DFT results

1. ordered GaSe$_{0.5}$S$_{0.5}$, 2D sheet: WC calculated band gap E$_g$ 2.27 eV
2. SrFe$_2$As$_2$ (Sr-122) (space group I4/mmm): DFT-PBEsol V/N 17.4 A^3/atom [observed: volume 19.04 Å³/atom (diffraction)]
3. In2Ga2Se3Te, sheet: HSE06+D3(BJ) (remark: doubtful) E$_{vac}$ − E$_{VBM}$ 5.75 eV
4. Mo3SeS5, Br substituting for S (site 1 of 3) in a sheet, 20% Br: DFT-PBEsol (remark: doubtful) total spin moment m$_s$ of the cell 0.440 Bohr magnetons, largest atomic spin magnetic moment 0.093 Bohr magnetons
5. AgInTe$_2$ (silver indium telluride) (space group R3m): DFT-PBEsol formation enthalpy -0.16 eV/atom [observed: AgInTe2 (I-42d): formation enthalpy -123 kJ/mol, or -0.3187 eV/atom]
6. Ta$_2$Se$_5$ (space group Pmmn): PBE+D3(BJ) V/N 31.1 A^3/atom
7. hexagonal dinickel phosphide: DFT (r2SCAN) (remark: doubtful: it includes the strain energy of another functional's geometry) formation enthalpy -0.50 eV/atom [observed: formation enthalpy -44 kcal/mol (298 K)]
8. beta-silicon nitride: AM05 calculated direct gap E$_g$,dir 4.359 eV [observed: Si3N4 (Fd-3m): band gap 5.05 eV]